Computed values

CsRbMg2F6 in P-6m2 by HSE06@PBE → calculated band-gap energy 8.55 eV
Pb2GaVO6 in P4/mmm by PET-MAD-S 1.6 (machine-learned potential) → G_Hill 93.67 GPa, Young's modulus E in the Hill approximation 237.6 GPa, single-crystal elastic constant C11 277.4 GPa, single-crystal elastic constant C12 125.6 GPa, single-crystal elastic constant C13 122.3 GPa, single-crystal elastic constant C33 245.9 GPa
Ge3Pb3C2 in R3m by revPBE → formation energy 0.62 eV/atom
orthorhombic perovskite BaTiO3 by PBE → energy per atom referenced to the C2221 structure -1.99 meV atom⁻¹
MgPbO2 in P4mm by r2SCAN+D3(BJ) → CBM effective mass 0.54 m₀
WSSe in P-3m1, +2% biaxial strain in the (0001) plane by r2SCAN → calculated band-gap energy 0.28 eV [lab value: WSSe (P3m1): optical gap 1.84 eV (film, 1 layer, photoluminescence band centre)]
LaFeNi4 in P-6m2, (11-20) biaxial strain, ε = +1.2% by CHGNet 0.3.0 (machine-learned potential) → elastic strain energy 2.048 meV atom⁻¹, ⟨σ∥⟩ (tension positive) 1.933 GPa
Ga3AlSb4 in R3m by PBE → unit cell dimension a 4.403 Å, lattice constant c 43.01 Å, mass density 4.990 g/cm3, average nearest-neighbor distance ⟨dNN⟩ 2.691 Å, shortest Al–X distance (X in the first shell) 2.693 Å, longest Al bond length in the first coordination shell 2.700 Å